First-principles data

| formula | space group | case | functional | remark | calculated minimum direct band gap [eV] | experimental value |
|---|---|---|---|---|---|---|
| HgZnTe2 | P-4m2 | - | GW (G₀W₀@PBE) | - | 0.679 | - |
| HfSiO4 | #216 | -0.75% biaxial strain in the (001) plane | HSE06@PBE | - | 6.372 | - |
| Cs2PdF6 | #225 | - | GGA-PBEsol | - | 2.307 | - |
| MgZnO2 | #156 | -2% biaxial strain in the (0001) plane | GW (G₀W₀@PBE) | - | 3.456 | MgZnO2 (alloy, P63mc): band gap = 4.5 eV (film) |
| HfTiBr5Cl3 | P1 | +1.5% biaxial strain in the (001) plane | GGA-PBE | - | 1.727 | - |
| LiSrGaP2 | I-4m2 | +2% uniaxial strain along [110], other dimensions held | GW (G₀W₀@PBE) | - | 1.388 | - |
| Ca3Al2N4 | C2/c | - | GGA-PBE | - | 2.537 | - |
| ScIn2AlO6 | Cm | +2% biaxial strain in the (010) plane, other dimensions held | DFT-LDA | - | 2.327 | - |
| Li2SrNb2O7 | Cmcm | +1.5% biaxial strain in the (001) plane | GLLB-SC | - | 3.942 | - |
| Pb3Sn2Se2Te3 | #107 | +3% uniaxial strain along [110] | r2SCAN meta-GGA | doubtful: the k-points may have missed a band edge, or a crossing of bands | 0.394 | - |
| Ga2Te2ClI | - | atomically thin sheet, +3% biaxial strain in its plane | GGA-PBEsol | - | 1.634 | - |
| Ga2Al2SbAs3 | #160 | +1.5% biaxial strain in the (11-20) plane | HSE06@PBE | - | 0.833 | - |
| Cs2HfCl6 | #225 | - | HSE06@PBE | - | 5.824 | optical gap = 5.6 eV (powder, photoluminescence excitation maximum of the intrinsic 375 nm emission) |
| CdZnSe2 | #8 | -2.4% biaxial strain in the (001) plane | GGA-PBEsol | - | 0.733 | unstrained CdZnSe2 (alloy, F-43m): band gap = 2.1 eV (experimental value quoted from Adachi's 2009 compilation) |
| Sn3Si5 | #6 | - | r2SCAN meta-GGA | - | 0.275 | - |
| GaAl3N4 | #215 | +1.8% shear strain between [001] and [110] | GW (G₀W₀@PBEsol) | - | 4.726 | Al0.75Ga0.25N (alloy, wurtzite, P63mc): band gap = 5.25 eV (film, 300 K, deep-UV photoluminescence) |